| Crystal | Symmetry | System | Method | Remark | Result | observed |
|---|---|---|---|---|---|---|
| titanium vanadium oxide (Ti3VO8) | #12 | uniaxial strain ε = +1.5% along [010] | DFT (PBEsol) | - | lattice constant a 9.096 Å; lattice constant b 5.910 Å; lattice constant c 4.544 Å; density 4.386 g/cm³; mean distance to the nearest neighbour 1.926 Å; shortest distance from Ti to its first shell of neighbours 1.937 Å | - |
| cesium manganese tin telluride (Cs2MnSnTe4) | #70 | uniaxial strain ε = +3.6% along [010] | DFT (PBE) | - | lattice constant a 6.768 Å; lattice constant b 16.41 Å; lattice constant c 25.91 Å; density 4.384 g/cm³; mean distance to the nearest neighbour 3.076 Å; shortest distance from Cs to its first shell of neighbours 3.976 Å | Cs2MnSnTe4 (Fddd): a = 6.819, b = 15.063, c = 25.967 Å (diffraction, on the paper's own axes) |
| silver indium iodide (AgInI2) | #140 | ε_biax = -1% in the (110) plane | r2SCAN meta-GGA | - | lattice constant a 8.406 Å; lattice constant c 7.595 Å; density 5.899 g/cm³; mean distance to the nearest neighbour 3.054 Å; shortest distance from In to its first shell of neighbours 3.600 Å; longest distance from In to its first shell of neighbours 4.203 Å | - |
| copper bismuth telluride (CuBiTe2) | #160 | - | DFT (PBE) | - | lattice constant a 4.467 Å; lattice constant c 23.32 Å; density 6.522 g/cm³; mean distance to the nearest neighbour 2.743 Å; shortest distance from Cu to its first shell of neighbours 2.596 Å; longest distance from Cu to its first shell of neighbours 2.718 Å | - |
| Ca2OF2 | Cmmm | at 4.5 GPa | r2SCAN meta-GGA | - | lattice constant a 3.557 Å; lattice constant b 12.72 Å; lattice constant c 2.979 Å; density 3.307 g/cm³; mean distance to the nearest neighbour 2.278 Å; shortest distance from Ca to its first shell of neighbours 2.184 Å | - |
| wurtzite CdTe | #186 | - | DFT (PBEsol) | - | lattice constant a 4.569 Å; lattice constant c 7.494 Å; density 5.884 g/cm³; mean distance to the nearest neighbour 2.801 Å; shortest distance from Te to its first shell of neighbours 2.801 Å; longest distance from Te to its first shell of neighbours 2.805 Å | a = 4.57, c = 7.47 Å, density 5.9 g/cm³ (wurtzite, 300 K) |
| LaYSc2O6 | P3m1 | - | DFT (PBE) | - | lattice constant a 3.628 Å; lattice constant c 11.73 Å; density 5.141 g/cm³; mean distance to the nearest neighbour 2.181 Å | - |
| S2Se2VW | - | two-dimensional crystal | DFT (PBEsol) | - | lattice constant a 3.213 Å; lattice constant b 5.582 Å; mean distance to the nearest neighbour 2.390 Å; height between the outermost atoms 3.138 Å; shortest distance from W to its first shell of neighbours 2.369 Å; longest distance from W to its first shell of neighbours 2.517 Å | - |
| lutetium scandium fluoride (LuScF6) | #164 | - | DFT (PBE) | - | lattice constant a 3.816 Å; lattice constant c 8.319 Å; density 5.285 g/cm³; mean distance to the nearest neighbour 2.151 Å | - |
| ordered GeSe0.5Te0.5 | - | two-dimensional crystal | r2SCAN+rVV10 | - | lattice constant a 4.034 Å; lattice constant b 4.350 Å; mean distance to the nearest neighbour 2.614 Å; height between the outermost atoms 8.753 Å; shortest distance from Te to its first shell of neighbours 2.762 Å; longest distance from Te to its first shell of neighbours 3.474 Å | - |
| LiInPI | R3m | at 1 GPa | DFT (PBEsol) | - | lattice constant a 4.024 Å; lattice constant c 20.17 Å; density 4.925 g/cm³; mean distance to the nearest neighbour 2.690 Å; shortest distance from P to its first shell of neighbours 2.526 Å; longest distance from P to its first shell of neighbours 2.526 Å | - |
| Ta2NbN3 | P-6 | -0.5% biaxial strain in the (0001) plane | DFT (PBEsol) | - | lattice constant a 5.161 Å; lattice constant c 2.903 Å; density 12.32 g/cm³; mean distance to the nearest neighbour 2.069 Å; shortest distance from Ta to its first shell of neighbours 2.027 Å; longest distance from Ta to its first shell of neighbours 2.146 Å | - |
| AlAsGaN | #156 | ε_biax = -2% in the (0001) plane | DFT (PBEsol) | - | lattice constant a 3.450 Å; lattice constant c 6.062 Å; density 4.933 g/cm³; mean distance to the nearest neighbour 2.074 Å; shortest distance from As to its first shell of neighbours 2.315 Å; longest distance from As to its first shell of neighbours 2.484 Å | - |
| potassium mercury arsenide (KHg4As3) | #123 | - | DFT (PBE) | doubtful | lattice constant a 5.263 Å; lattice constant c 7.812 Å | - |
| Ge2Ni3PtSi2 | #6 | ε_biax = +0.75% in the (001) plane | DFT (PBE) | - | lattice constant a 5.464 Å; lattice constant b 3.498 Å; lattice constant c 5.817 Å; density 8.553 g/cm³; mean distance to the nearest neighbour 2.355 Å; shortest distance from Pt to its first shell of neighbours 2.376 Å | - |
| theta-Al2O3 | C2/m | +3% biaxial strain in the (001) plane | DFT (PBEsol) | - | lattice constant a 12.16 Å; lattice constant b 3.009 Å; lattice constant c 5.567 Å; density 3.433 g/cm³; mean distance to the nearest neighbour 1.806 Å; shortest distance from O to its first shell of neighbours 1.764 Å | Al2O3 (C2/m): a = 11.795, b = 2.91, c = 5.621 Å (powder, diffraction structure refinement, on the paper's own axes); unstrained Al2O3 (θ, monoclinic, C2/m): density 3.56 g/cm³ |
| CdGeS2 | I4/mcm | - | PBE+D3(BJ) | - | lattice constant a 8.287 Å; lattice constant c 5.835 Å; density 4.130 g/cm³; mean distance to the nearest neighbour 2.441 Å; shortest distance from Cd to its first shell of neighbours 2.917 Å; longest distance from Cd to its first shell of neighbours 2.917 Å | - |
| GeSi5 | #119 | - | DFT (PBEsol) | - | lattice constant a 3.868 Å; lattice constant c 16.40 Å; density 2.883 g/cm³; mean distance to the nearest neighbour 2.362 Å | - |
| Rh-Pt-Pb compound RhPtPb4 | #67 | uniaxial strain ε = +2% along [100] | DFT (PBE) | - | lattice constant a 6.017 Å; lattice constant b 9.751 Å; lattice constant c 9.759 Å; density 13.07 g/cm³; mean distance to the nearest neighbour 2.959 Å; shortest distance from Pt to its first shell of neighbours 2.991 Å | - |
| ZrSnSe4 | - | sheet | DFT (PBEsol) | - | lattice constant a 3.722 Å; lattice constant b 6.673 Å; mean distance to the nearest neighbour 2.683 Å; height between the outermost atoms 3.193 Å | - |
| Cd3SSe5Zn3 | #156 | - | DFT (PBEsol) | - | lattice constant a 4.092 Å; lattice constant c 20.42 Å; density 5.385 g/cm³; mean distance to the nearest neighbour 2.489 Å | - |
| TiNi2Al | Fm-3m | - | DFT (PBEsol) | - | lattice constant a 5.828 Å; density 6.449 g/cm³; mean distance to the nearest neighbour 2.524 Å | a = 5.87 Å (Cu2AlMn type (L21)), density 6.38 g/cm³ (DO3) |
| ordered Sn0.25Ge0.375Si0.375 | #6 | - | DFT (PBE) | - | lattice constant a 5.873 Å; lattice constant b 4.139 Å; lattice constant c 8.285 Å; density 4.449 g/cm³; mean distance to the nearest neighbour 2.488 Å; β of the conventional cell 90.19 ° | - |
| Y-Mn-Fe compound Y2Mn6Fe11 | #166 | - | DFT (PBE) | - | lattice constant a 8.217 Å; lattice constant c 12.49 Å | - |
| vanadium tin sulfide (VSnS4) | #10 | uniaxial strain ε = +0.8% along [001] | PBE+D3(BJ) | - | lattice constant a 5.401 Å; lattice constant b 3.435 Å; lattice constant c 6.318 Å; density 4.220 g/cm³; mean distance to the nearest neighbour 2.409 Å; shortest distance from V to its first shell of neighbours 2.370 Å | - |
| Rb4MnNi2O6 | C2/m | - | PBE+U | - | lattice constant a 9.690 Å; lattice constant b 6.468 Å; lattice constant c 8.231 Å; β of the conventional cell 91.40 ° | - |
| lead tin oxide (PbSnO3) | #38 | ε_biax = +2.25% in the (010) plane | DFT (PBE) | - | lattice constant a 4.212 Å; lattice constant b 5.766 Å; lattice constant c 6.043 Å; density 8.462 g/cm³; mean distance to the nearest neighbour 2.131 Å; shortest distance from Pb to its first shell of neighbours 2.397 Å | unstrained PbSnO3 (phase not stated): density 8.1 g/cm³ |
| IrCoAl2 | Fm-3m | +1% uniaxial strain along [111] | DFT (PBEsol) | - | lattice constant a 5.858 Å; density 10.08 g/cm³; mean distance to the nearest neighbour 2.529 Å; shortest distance from Al to its first shell of neighbours 2.528 Å; longest distance from Al to its first shell of neighbours 2.564 Å; mean transverse strain -0.239 % | - |
| ordered MnS0.5Te0.5 | #166 | - | DFT (PBEsol) | - | lattice constant a 3.717 Å; lattice constant c 18.06 Å; density 6.215 g/cm³; mean distance to the nearest neighbour 2.531 Å | - |
| In3AlAs4 | R3m | -1.5% biaxial strain in the (0001) plane | DFT (PBE) | - | lattice constant a 4.230 Å; lattice constant c 42.46 Å; density 5.082 g/cm³; mean distance to the nearest neighbour 2.581 Å; shortest distance from As to its first shell of neighbours 2.476 Å; longest distance from As to its first shell of neighbours 2.684 Å | - |
| Sn | #194 | ε_biax = +1.6% in the (11-20) plane | DFT (PBEsol) | - | lattice constant a 4.663 Å; lattice constant c 15.34 Å; density 5.535 g/cm³; mean distance to the nearest neighbour 2.842 Å; shortest distance from Sn to its first shell of neighbours 2.842 Å; longest distance from Sn to its first shell of neighbours 2.875 Å | unstrained Sn (A5, I41/amd): density 7.3 g/cm³ (298 K) |
| SSeSn4Te2 | #6 | ε_biax = -0.8% in the (001) plane | r2SCAN meta-GGA | - | lattice constant a 6.446 Å; lattice constant b 4.158 Å; lattice constant c 9.048 Å; density 5.759 g/cm³; mean distance to the nearest neighbour 2.768 Å; shortest distance from Te to its first shell of neighbours 2.944 Å | - |